Computed values

We ran PBE on the zirconium niobium fluoride ZrNbF6 in #225 (+3% biaxial strain in the (001) plane) and found that its average volume per atom is 19.2 Å³ per atom.

We ran SevenNet-l3i5 (machine-learned potential) on the iridium cobalt silicide IrCo2Si6 in #164 and found that its average volume per atom is 13.6 Å³ per atom.

When Ce1 O1 Se1 in #216 is calculated with PBE, the average volume per atom is 21.1 Å³ per atom.

When PbSi9 in R3m (at 2 GPa) is calculated with r2SCAN, the average volume per atom is 21.2 Å³ per atom.

When As2 Cd1 Ge1 in #38 (+1% biaxial strain in the (001) plane) is calculated with PBE, the average volume per atom is 27.1 Å³ per atom.

When Ni2InSb in Pmn21 (-1.5% uniaxial strain along [001]) is calculated with CHGNet 0.3.0 (machine-learned potential), the average volume per atom is 16.8 Å³ per atom.

We ran PBE on Cd8SSe4Te3 in P3m1 and found that its average volume per atom is 31.7 Å³ per atom.

When Eu1 Hf1 K1 O6 W1 in #216 (at 6 GPa) is calculated with MACE-MPA-0 (machine-learned potential), the average volume per atom is 13.2 Å³ per atom.

When ordered InSe0.5S0.5 in #160 (+0.75% biaxial strain in the (0001) plane) is calculated with PBE+D3(BJ), the average volume per atom is 28.0 Å³ per atom.

When the potassium scandium tin oxide KScSn2O6 in #38 is calculated with r2SCAN, the average volume per atom is 13.3 Å³ per atom.

We ran rigid-ion Morse (force field) on CaZnFe4O8 in R3m (-3% uniaxial strain along [1-100]) and found that its average volume per atom is 10.8 Å³ per atom.

We ran PET-OMat-S (machine-learned potential) on the platinum nickel germanide PtNiGe2 in #31 (+0.5% biaxial strain in the (001) plane) and found that its average volume per atom is 15.5 Å³ per atom.

When the niobium tungsten molybdenum sulfide NbWMoS6 in #8 is calculated with optB88-vdW, the average volume per atom is 18.8 Å³ per atom.

When 2H-AgGaO2 is calculated with PBE, the average volume per atom is 12.5 Å³ per atom. Experimentally, AgGaO2 (Pna21) has a volume of 13.59 Å³/atom (293 K, diffraction).

When C1 Ga1 Ge1 V1 in #156 (at 4.5 GPa) is calculated with PET-OMat-S (machine-learned potential), the average volume per atom is 14.8 Å³ per atom.

We ran PBEsol on the Au-Co-Sn compound Au2CoSn in #225 and found that its average volume per atom is 16.6 Å³ per atom.